Compound & Symmetry & Theory & Incompressibility [GPa] & observed \\
\hline
PrC12Br2 & C2/m & r2SCAN+rVV10 & 93 & - \\
PtGeSe4 & P2/m & r2SCAN+D4 & 40 & - \\
CaTe2O5 & No. 14 & DFT (r2SCAN) & 32 & - \\
Ba4CaLaFe6O16 & P4/mmm & r2SCAN+U & 144 & - \\
Zr2CO & No. 186 & DFT (r2SCAN) & 209 & - \\
SrCrO4 & No. 230 & r2SCAN+rVV10 & 50 & - \\
BiGeSe2I & No. 186 & r2SCAN+D4 & 26 & - \\
α-BaAl2Ge2 & - & r2SCAN+rVV10 & 60 & - \\
BeIn2S4 & Pc & r2SCAN+rVV10 & 44 & - \\
TiPt5Si & No. 139 & DFT (r2SCAN) & 245 & - \\
Cd3SnSF6 & No. 1 & DFT (r2SCAN) & 35 & - \\
ZnCr(BO3)2 & No. 148 & r2SCAN+rVV10 & 188 & - \\
RhCu9Al8 & No. 13 & DFT (r2SCAN) & 145 & - \\
MgIn3Te4 & No. 221 & r2SCAN+rVV10 & 51 & - \\
RbBiS2 & R-3m & r2SCAN+rVV10 & 44 & - \\
CsPt2Ge2 & Imma & DFT (r2SCAN) & 40 & - \\
ScTi3Ru6Si2 & Immm & DFT (r2SCAN) & 233 & - \\
PtAu7 & No. 225 & DFT (r2SCAN) & 168 & - \\
Rb2AgPbBiTe4 & No. 156 & r2SCAN+rVV10 & 31 & - \\
CaCdTe2O8 & P2/c & DFT (r2SCAN) & 104 & - \\
Ti4Au6N3 & No. 123 & DFT (r2SCAN) & 160 & - \\
Ag2Au3Sc5O10 & No. 12 & DFT (r2SCAN) & 143 & - \\
α-SrSiO3 & - & r2SCAN+rVV10 & 83 & SrSiO3 (Pm-3m): bulk modulus = 211 GPa (diamond-anvil cell P-V data) \\
LaYSn6 & No. 225 & DFT (r2SCAN) & 61 & - \\
NaPtCu & No. 74 & DFT (r2SCAN) & 102 & - \\
In11(CN2)3N9 & P31m & DFT (r2SCAN) & 97 & - \\
BaSrSi2N4 & No. 36 & r2SCAN+rVV10 & 112 & - \\
ReOsB3 & No. 186 & DFT (r2SCAN) & 358 & - \\
Zr2CTe & No. 194 & DFT (r2SCAN) & 142 & - \\
NaZr2B5 & No. 166 & r2SCAN+rVV10 & 105 & - \\
Ti16NbRu15 & Fm-3m & DFT (r2SCAN) & 223 & - \\
PtTlBi & No. 216 & r2SCAN+rVV10 & 91 & - \\